Computed values

Compound, Space group, System, Method, Remark, Result, expt.
CSe2, P42/mnm, at 1.5 GPa, r²SCAN+D3(BJ), -, Hill-averaged shear modulus GH 3.73 GPa; VRH Young's modulus 10.30 GPa; C11 15.44 GPa; C12 14.40 GPa; C13 12.49 GPa, -
Pt₃Sn, "Fm-3m, cubic", -, TM, -, atomic volume 16.3 Å³ per atom, Pt3Sn (Pm-3m): volume 16.00 Å³/atom (diffraction)
BaTa₂Se₂S₄, "Cm, monoclinic", at 2 GPa, HSE06 hybrid DFT, -, theoretical bandgap energy 1.66 eV, -
Ti₂F₃Br₃, "Amm2, orthorhombic", -, HSE06+D3(BJ), -, theoretical bandgap energy 1.35 eV, -
K₄NaLiB₂P₄, "Cm, monoclinic", at 2 GPa, r2SCAN meta-GGA, -, longest B–neighbour distance in the first coordination sphere 1.761 Å; volume strain εV -7.127 %, -
GaAlPSb, "Pmc2₁, orthorhombic", -, SCAN, -, theoretical bandgap energy 0.46 eV, -
Fe₇Pt, "Cmmm, orthorhombic", -2% biaxial strain in the (010) plane, DFT (PBEsol), doubtful, E_strain 13.40 meV atom⁻¹, -
MgCd₄S₃Te₂, "R3m, rhombohedral", -1.5% uniaxial strain along [0001], r2SCAN meta-GGA, -, atomic volume 28.6 Å³ per atom, -